GGA-PBEsol run on tetragonal NiAg2Si in I-4m2 finished: atomic volume = 14.1 A^3/atom
HISS run on NiAuBi3 in P21/m finished: calculated bandgap = 0.00 eV
SCAN+rVV10 run on CdZn3SSe3 in P3m1 finished: ΔHf = -0.75 eV/atom
HSE run on r-boron nitride in R3m, under 4.5 GPa finished: calculated smallest direct gap = 6.167 eV; vs observed: BN (hexagonal (layered), P63/mmc): smallest direct gap 6.42 eV (film, 300 K, photocurrent excitation spectroscopy)
PET-OMat-S (machine-learned potential) run on full-Heusler ScNi2Sn finished: atomic volume = 15.3 A^3/atom; vs observed: volume 15.10 Å³/atom (diffraction)
PET-OMAD-S (machine-learned potential) run on monoclinic CuHgTlTe3 in Cm finished: atomic volume = 32.0 A^3/atom
PET-MAD-S 1.6 (machine-learned potential) run on Cs2SrI3Cl in Immm (remark: without LO-TO splitting) finished: highest optical phonon frequency at Γ = 244 1/cm
r²SCAN run on triclinic BaCaGe4S10 in P1 finished: ΔHf = -0.85 eV/atom